Calculated properties

Ga2 Rh3 Sn1 [#123]
functional: r2SCAN
formation energy: -0.57 eV/atom

Ni5CuP4 [I-4m2]
functional: r2SCAN
formation energy: -0.39 eV/atom

Ba2 Co2 Re2 Si4 Y1 [#119]
functional: r2SCAN
formation energy: -0.42 eV/atom

Gd8 Hf8 O27 [#115]
functional: r2SCAN
formation energy: -3.72 eV/atom

V3Mo2Re4N8 [P31m]
functional: r2SCAN
formation energy: -0.64 eV/atom

LaRhAl2 [Cmcm]
functional: r2SCAN
formation energy: -0.84 eV/atom

Cs1 In1 Sb4 Zr3 [#191]
functional: r2SCAN+rVV10
formation energy: -0.48 eV/atom

Ba2YCu4O8 (Y-124) [#65]
functional: r2SCAN
formation energy: -1.90 eV/atom

alabandite (manganese(II) sulfide)
functional: r2SCAN
formation energy: -1.08 eV/atom
expt.: formation enthalpy = -214 kJ/mol (298 K, thermochemical tables)

Ba2AgRuO6 [Pmc21]
functional: r2SCAN
formation energy: -1.73 eV/atom

Al6 Mg11 O32 Ti6 [#166]
functional: r2SCANh
formation energy: -3.20 eV/atom

Cd1 Cu1 Ge1 O4 [#91]
functional: HSE06
formation energy: -1.24 eV/atom